CrPb2O5 in C2/m; DFT-HSE06; calculated bandgap 2.65 eV; vs expt.: CrPb2O5 (C2/m): band gap 2.4 eV (film, spectral photoconductivity)
GaAl3N2P2 in Pm; PET-OMat-S (machine-learned potential); G_VRH 66.30 GPa; Young's modulus (Voigt–Reuss–Hill average) 167.4 GPa; Hill-averaged Poisson ratio 0.262; Vickers hardness (empirical model) 10.01 GPa; longitudinal wave velocity of the polycrystalline aggregate 7.909 km s⁻¹; v_t (polycrystal) 4.491 km s⁻¹